Simulation summary

Calculations on the (11-20) surface of rhombohedral MgZnTe2 (R3m, #160) (d_slab = 6.6 Å) with DFT-PBEsol yield a calculated band gap of 1.81 eV.
Calculations on the (11-20) surface of ZnSiN2 (P3m1) (9.1 Å film) with HSE06@PBE yield a calculated band gap of 2.54 eV.
Measurements on bulk Si (adamantine, Fd-3m) find a band gap of 1.12 eV (300 K). With HSE06@PBE, we obtain for the (001) surface of diamond cubic silicon (hydrogen-terminated film, 5.4 Å thick) a calculated band gap of 2.72 eV.
Calculations on GeSiO4 (C2221) with HSE06@PBE yield a calculated band gap of 5.94 eV.
With DFT-PBE, we obtain for M'-LuTaO4 (P2/c) a calculated band gap of 4.01 eV.
Measurements on WO3 (P21/c) find a band gap of 2.7 eV. With DFT-HSE06, we obtain for tetragonal tungsten(VI) oxide (P4/ncc, #130) a calculated band gap of 2.35 eV.
Calculations on MgCdSSe (P3m1) with DFT-PBE yield a calculated band gap of 1.44 eV.
Experimentally, bulk TiO2 (rutile, P42/mnm) has a band gap of 2.9 eV (indirect). Calculations on the (110) surface of rutile TiO2 (P42/mnm) (6.4 Å film) with DFT (LDA) yield a calculated band gap of 2.35 eV.
Calculations on InGa2P2As (Imm2) with HSE06@PBE yield a calculated band gap of 1.51 eV.
As measured, bulk TaN (ε, hexagonal B35) has a band gap of 0 eV (a metal, no gap). With vdW-DF-C09, we obtain for the (10-10) surface of hexagonal TaN (tantalum nitride) (P63/mmc, #194) (d_slab = 5.0 Å) a calculated band gap of 0.00 eV.
When bulk Cu3Sn (phase not stated) is measured, the band gap is 0 eV (a metal, no gap). With DFT-r2SCAN, we obtain for the (0001) surface of hexagonal Cu3Sn (P63/mmc, #194) (d_slab = 6.3 Å) a calculated band gap of 0.00 eV.
With HSE06@PBE, we obtain for the (0001) surface of trigonal CaMg2Sb2 (P-3m1, #164) (d_slab = 7.5 Å) a calculated band gap of 2.26 eV.
When bulk PtAl (P213) is measured, the band gap is 0 eV (a metal, no gap). With DFT-PBE, we obtain for the (110) surface of B20 PtAl (P213, #198) (d_slab = 10.4 Å) a calculated band gap of 0.00 eV.
As measured, bulk CuYO2 (phase not stated) has an optical gap of 3.5 eV. With DFT-PBEsol, we obtain for the (11-20) surface of delafossite CuYO2 (R-3m, #166) (d_slab = 3.5 Å) a calculated band gap of 2.45 eV.
With HSE06@PBE, we obtain for a freestanding sheet of monoclinic SnPtS2Se2 (P2/m, #10) (layer number N = 1) a calculated band gap of 2.01 eV.
Calculations on monoclinic Al4SbPAs2 (Pm, #6) with HSE06@PBE yield a calculated band gap of 1.31 eV.